perturbation theory (r²SCAN) predicts that Zn2SiTe4 in I-42m has an electronic permittivity, as AMSET was given it of 8.1. ensemble Monte Carlo (on r²SCAN's valleys corrected by HSE06, with an input set by hand) predicts that AgZn2GaS4 in I-42m (bands: hse06, direction: fastest, kelvin: 300, field: 100, length: 50, mass: 0.21, screening: 0.065) (remark: with an input chosen by hand) has a mean velocity of electrons over their first 50 nm at 100 kV/cm of 1.79 10⁷ cm/s and an electron mobility along the field by Monte Carlo of 380 cm²/(V s). DFT (r2SCAN) predicts that Ga2Sn2S5 in Pna2_1 has a lattice thermal conductivity along a at 300 K by the Boltzmann equation in r2SCAN of 1.31 W/(m K), a lattice thermal conductivity along c at 300 K by the Boltzmann equation in r2SCAN of 1.31 W/(m K), a free path beyond which half of the heat is carried at 300 K by the Boltzmann equation in r2SCAN of 43.4 nm and a share of the heat-carrying phonons' scattering that is by four-phonon collisions at 300 K by the Boltzmann equation in r2SCAN of 10.8 %. r²SCAN+U predicts that Mn2Te3O8 in C2/c (remark: without LO-TO splitting) has a highest zone-center phonon of 755 cm⁻¹. hybrid DFT (HSE06) predicts that ScAl7N8 in Cm has a formation energy of -1.50 eV per atom. hybrid DFT (HSE06) gives spinel MgRh2O4 a volume of 11.0 Å³ per atom. In experiments on MgRh2O4 (Fd-3m), the volume is 11.08 Å³/atom (diffraction). hybrid DFT (HSE06) gives ZnIn3AsSe4 in P1 a magnetic moment of 0.00 μB per atom. r²SCAN, intrinsic part, bands filled at 300 K predicts that PdSbTe in P213 has a spin Hall conductivity in r2SCAN with the spin along its own flow of 152 ħ/e S/cm and a spin Hall conductivity in r2SCAN of 465 ħ/e S/cm. DFT (r2SCAN) predicts that Lu3HfAs4 in Cmmm has a shear modulus of 70 GPa and a Young's modulus of 170 GPa. DFT (r2SCAN) gives SrGeTeO6 in P312 a magnetic moment of 0.00 μB per atom. hybrid DFT (HSE06) gives Cd4Ge2O7(O3) in Imm2 (temperature: 300) a lattice thermal conductivity in its best direction at 300 K by the Boltzmann equation in HSE06 of 2.79 W/(m K), a mean lattice thermal conductivity with one isotope of each element at 300 K by the Boltzmann equation in HSE06 of 2.58 W/(m K), a share of the heat-carrying phonons' scattering that is by four-phonon collisions at 300 K by the Boltzmann equation in HSE06 of 23.0 %, a free path beyond which half of the heat is carried at 300 K by the Boltzmann equation in HSE06 of 53.0 nm, a lattice thermal conductivity along a at 300 K by the Boltzmann equation in HSE06 of 2.54 W/(m K) and a lattice thermal conductivity along b at 300 K by the Boltzmann equation in HSE06 of 2.37 W/(m K). DFT (r2SCAN) predicts that the (10-10) surface of YInO3 in P63cm has a surface energy of 1.23 J/m². G₀W₀@r²SCAN predicts that Sc3HfO4 in Cmmm (start: r²SCAN) has a lifetime of electrons at 2 eV by G0W0 of 3.5 fs, an inelastic mean free path of electrons at 2 eV by G0W0 of 1.4 nm, a lifetime of holes at 2 eV by G0W0 of 3.2 fs, an inelastic mean free path of holes at 2 eV by G0W0 of 2.2 nm and an inelastic mean free path of electrons at 5 eV by G0W0 of 0.4 nm. r²SCAN+rVV10 predicts that Sn2SeBr2 in R-3m has a magnetic moment of 0.00 μB per atom. DFT (r2SCAN) predicts that Co2Ga2Ge in P-3m1 has a volume of 13.3 Å³ per atom. DFT (r2SCAN) gives K4GaAl2Si3O12Br in Cc a formation energy of -2.78 eV per atom. DFT (r2SCAN) gives Sr3PdP4 in Immm a formation energy of -1.08 eV per atom. the Bethe-Salpeter equation (on r²SCAN's bands) predicts that Tl2Ca3I8 in C2/m has a binding energy of the lowest singlet exciton by the Bethe-Salpeter equation of 0.686 eV, a height of the lowest singlet exciton above the lowest triplet of 349.1 meV, a best-polarised oscillator strength of the first bright exciton of 3.85 per nm³, a total oscillator strength of the first bright exciton of 1.28 per nm³, a separation of the lowest singlet from the first that isn't dark of 0.000 meV and a height of the first bright exciton above the lowest singlet of 0.000 meV. r²SCAN+rVV10 gives the (31-1) face of TlSeS in C2 (remark: perhaps lowered by a distortion) a surface energy of 0.27 J/m². strained cells' stresses (r²SCAN+rVV10) predicts that 2H-LiNbSe2 has a longitudinal modulus, as AMSET was given it of 146 GPa. DFT (r2SCAN) gives HfTa3Ga2 in Fmm2 a density of 13.77 g/cm³, an energy above competing phases of 21 meV/atom, a cohesive energy of 6.34 eV/atom and a states at Fermi level of 0.51 per eV per atom. DFT (r2SCAN) gives FeCoB2 in P2_1/m a volume of 7.8 Å³ per atom. at 0 K, r²SCAN predicts that ordered Cd0.5Zn0.5S in P-4m2 has a largest clamped Pockels coefficient r of 2.99 pm/V, a clamped n³r over the permittivity along the field in the best direction of 4.28 pm/V and a largest clamped n³r of 38.5 pm/V. the Bethe-Salpeter equation (on r²SCAN's bands) predicts that LiTmSiO4 in Pnma has a binding energy of the lowest singlet exciton by the Bethe-Salpeter equation of 0.744 eV, a separation of the lowest singlet from the first that isn't dark of 285 meV and a height of the first bright exciton above the lowest singlet of 285 meV.